{"compound": "Sr2H2ClBr", "space_group": "P4mm", "system": "+6.75% shear strain between [110] and [001]", "method": "SevenNet-l3i5 (machine-learned potential)", "total energy per atom referenced to zero strain [meV atom⁻¹]": 6.304, "τ [GPa]": 1.406}
{"compound": "B20 CoGe", "space_group": "#198", "system": "20 GPa", "method": "DFT-PBEsol", "calculated energy band gap [eV]": 0.00, "expt.": "CoGe (P213) at ambient pressure: band gap = 0 eV (metallic, no gap)"}
{"compound": "ordered TiSnS2.5Te1.5", "space_group": "#6", "method": "PBE+D3(BJ)", "density of electronic states g(E) within roughly 0.4 eV on either side of the Fermi level [states/eV per atom]": 0.370}
{"compound": "Sr2InFeO5", "space_group": "Ima2", "method": "PBE+U", "formation energy from the elements [eV per atom]": -2.45}
{"compound": "FeGe2SeTe2", "space_group": "#156", "method": "DFT (LDA)", "remark": "not the ground state; doubtful", "cell volume per atom [Å3/atom]": 20.7}
{"compound": "BaPbTiSnO6", "space_group": "#131", "method": "TPSS", "remark": "doubtful: it includes the strain energy of another functional's geometry", "formation energy from the elements [eV per atom]": -2.33}
{"compound": "Ta4VC5", "space_group": "R-3m", "method": "optB88-vdW", "density of electronic states g(E) within roughly 0.2 eV on either side of the Fermi level [states/eV per atom]": 0.389}
{"compound": "ZrMoN2", "space_group": "P4/mmm", "method": "DFT-PBEsol", "formation energy from the elements [eV per atom]": -1.07}
{"compound": "NbP", "space_group": "I41md", "method": "DFT (LDA)", "arithmetic mean of the Voigt and Reuss shear moduli [GPa]": 112.5, "VRH Young's modulus [GPa]": 286.6, "C11 [GPa]": 354.9, "C12 [GPa]": 181.3, "C13 [GPa]": 135.0, "C33 [GPa]": 303.0, "expt.": "C11 = 350 GPa (tetragonal non-centrosymmetric, single crystal, 77 K, ultrasound pulse-echo), C33 = 280 GPa (tetragonal, 1.8 K, ultrasound pulse-echo with density)"}
{"compound": "niobium vanadium nitride (Nb2VN3)", "space_group": "#164", "system": "6 GPa", "method": "PW91", "density of electronic states g(E) within roughly 0.2 eV on either side of the Fermi level [states/eV per atom]": 0.591}
{"compound": "yttrium aluminum nitride (YAlN2)", "space_group": "#12", "method": "WC", "hole effective mass (harmonic mean over directions) [m0]": 0.936}
{"compound": "iron cobalt oxide (FeCoO4)", "system": "ultrathin sheet, biaxially strained in plane by +2%", "method": "DFT-PBEsol", "nearest-neighbor distance averaged over all atoms [Å]": 1.866, "height difference Δz between the highest and lowest atoms [Å]": 1.850, "longest center-to-vertex distance in the O coordination polyhedron [Å]": 1.880}
{"compound": "SbTe4", "space_group": "#124", "method": "DFT-PBEsol", "remark": "doubtful", "density of electronic states g(E) within roughly 0.2 eV on either side of the Fermi level [states/eV per atom]": 0.351}
{"compound": "bcc Cr", "method": "DFT-r2SCAN", "cell volume per atom [Å3/atom]": 11.2, "expt.": "volume = 11.99 Å³/atom (diffraction)"}
{"compound": "HgCdC2O6", "space_group": "R-3", "system": "on the lattice of HgZnC2O6", "method": "revPBE", "calculated energy band gap [eV]": 2.35}
{"compound": "ordered HgTe0.5S0.5", "space_group": "#166", "system": "using the Pb2TeS cell parameters", "method": "DFT-r2SCAN", "density of electronic states g(E) within roughly 0.2 eV on either side of the Fermi level [states/eV per atom]": 0.621, "average Fermi velocity [10⁵ m/s]": 4.163}